Calculated properties

We ran rSCAN on Tl2MnSnTe4 (I-42m) and found that its calculated bandgap is 0.8 eV.

We ran hybrid DFT (HSE06) on monoclinic Mg2AgAu3Zn10 (#8) and found that its calculated bandgap is 0.0 eV.

We ran hybrid DFT (HSE06) on monoclinic Ba2Bi2O5 (#14) and found that its calculated bandgap is 2.9 eV.

We ran WC on cubic ZrAg3 (#221) (constrained to the VAg3 lattice) and found that its calculated bandgap is 0.0 eV.

When monoclinic NiPtTe10 (#12) (under biaxial strain of -1% in the (001) plane) is calculated with HISS, the calculated bandgap is 0.0 eV.

When tetragonal CoPt2Ni3Si6 (#99) (ε_[110] = -1%, uniaxial) is calculated with DFT (r2SCAN), the calculated bandgap is 0.0 eV.

When trigonal SrTaBiO6 (#149) is calculated with DD-r2SCANH, the calculated bandgap is 3.9 eV.

Experimentally, Hg3Bi2S2Cl8 (C2/m) has a band gap of 3.26 eV (optical measurement). When monoclinic Hg3Bi2S2Cl8 (#12) is calculated with DFT (LDA), the calculated bandgap is 2.9 eV.